DFT results

Ge2Si5C5 in Cm, monoclinic, under 16 GPa by r2SCAN meta-GGA (remark: doubtful: the cells may differ in a second way, such as a distortion that only some of them made, so their differences needn't come from the stated change) => lattice parameter along the a axis 17.50 Å, b lattice parameter 2.577 Å, c-axis lattice parameter 6.319 Å, calculated density 4.087 g/cm³, minimum first-shell coordination distance d_min of Si 1.784 Å, distance from silicon to the furthest atom in its first coordination sphere 2.577 Å
hexagonal chromium disilicide by DFT-LDA => mean atomic volume 11.3 Å³ per atom [expt.: volume = 12.02 Å³/atom (diffraction)]
MoW3Se8, free-standing 2D crystal, at the lattice parameters of MoW3S8 by LAK => reciprocal of the direction-averaged inverse hole effective mass 0.531 m_0
orthorhombic potassium niobium oxide by DFT-LDA => calculated minimum direct band gap 3.005 eV
FeCo3 in Pmm2, orthorhombic, under biaxial strain of +1% in the (001) plane by TPSS => calculated energy band gap 0.00 eV
PbSnSeTe in R3m, rhombohedral by HSE06 hybrid DFT => calculated minimum direct band gap 0.394 eV
TiOCl in Pmmn by rVV10 => D(E) averaged from about 0.2 eV below to about 0.2 eV above EF 0.574 states/eV per atom
wurtzite cadmium telluride, under biaxial strain of +0.8% in the (0001) plane by SevenNet-l3i5+D3(BJ) (machine-learned potential) => wavenumber of the lowest-lying optical phonon at the Brillouin zone centre (negative if imaginary) 23.03 1/cm
titanium orthosilicate in Cmmm, orthorhombic by GGA-PBEsol => reciprocal of the direction-averaged inverse hole effective mass 1.792 m_0
Ga2AlP3 in I-4m2 by GGA-PBEsol => wavenumber of the lowest-lying optical phonon at the Brillouin zone centre (negative if imaginary) 95.59 1/cm
Al3InAs4 in P-43m, cubic, uniaxial strain ∥ [110]: -0.5% by GGA-PBE (remark: doubtful) => mean clamped-ion dielectric constant 10.78, zero-frequency electronic refractive index (directional average) 3.283
tetragonal PbTiO3 in P4mm, +1.6% uniaxial strain along [001], other dimensions held by GGA-PBE (remark: without LO-TO splitting) => highest optical phonon frequency at Γ 756 1/cm [expt.: unstrained PbTiO3 (tetragonal perovskite, P4mm): highest zone-centre phonon = 626.8 cm⁻¹ (ceramic, 300 K, unpolarised Raman)]
AgCuSn in I4/mmm, tetragonal by r2SCAN meta-GGA => D(E) averaged from about 0.2 eV below to about 0.2 eV above EF 0.305 states/eV per atom
La4N2Se3 in Pnnm, orthorhombic by MACE-MPA-0+D3(BJ) (machine-learned potential) (remark: doubtful: it relaxed to a cell whose proportions differ from the given one's by over 8%) => wavenumber of the lowest-lying optical phonon at the Brillouin zone centre (negative if imaginary) 27.43 1/cm
titanium(III) oxyfluoride in R-3m, rhombohedral by GGA-PBEsol => lattice parameter along the a axis 3.447 Å, c-axis lattice parameter 17.32 Å, calculated density 4.632 g/cm³, ⟨dNN⟩ 2.089 Å, minimum first-shell coordination distance d_min of O 2.021 Å, distance from oxygen to the furthest atom in its first coordination sphere 2.041 Å [expt.: TiOF (rutile, P42/mnm): density = 4.22 g/cm³ (X-ray density, X-ray cell)]
cubic gallium(III) arsenide, under biaxial strain of +1% in the (001) plane by bond-order (force field) => wavenumber of the lowest-lying optical phonon at the Brillouin zone centre (negative if imaginary) 301.1 1/cm
Ga3AlO6 in Cm, monoclinic, +2% uniaxial deformation along [001], cell otherwise fixed by SevenNet-0+D3(BJ) (machine-learned potential) => elastic strain energy 3.922 meV/atom, σ (uniaxial, tension positive) 5.958 GPa
Li2AsBiO6 in R3 by MACE-MPA-0 (machine-learned potential) => B0 65 GPa
Fe4PtNi3 in Cmmm, orthorhombic by GGA-PBEsol => net magnetization 1.62 μ_B/atom
Au3Ag5 in Pm, monoclinic by GGA-PBEsol => lattice parameter along the a axis 6.855 Å, b lattice parameter 2.852 Å, c-axis lattice parameter 6.873 Å, calculated density 13.99 g/cm³, ⟨dNN⟩ 2.852 Å, interaxial angle β in the conventional cell 93.07 deg
Sc2InAlN4 in P2/m, -3% biaxial strain in the (010) plane by LDA (VWN) => calculated minimum direct band gap 1.324 eV
AgLi3Se2 in R-3m by GGA-PBE => calculated minimum direct band gap 1.516 eV
Si5C3 in Cm, -2.4% biaxial strain in the (001) plane by GFN1-xTB (tight binding) => mean atomic volume 13.3 Å³ per atom
Sn3GeO4 in Cm, monoclinic, under 6 GPa by rev-vdW-DF2 => lattice parameter along the a axis 4.742 Å, b lattice parameter 4.585 Å, c-axis lattice parameter 11.02 Å, calculated density 6.832 g/cm³, ⟨dNN⟩ 2.068 Å, minimum first-shell coordination distance d_min of Ge 1.927 Å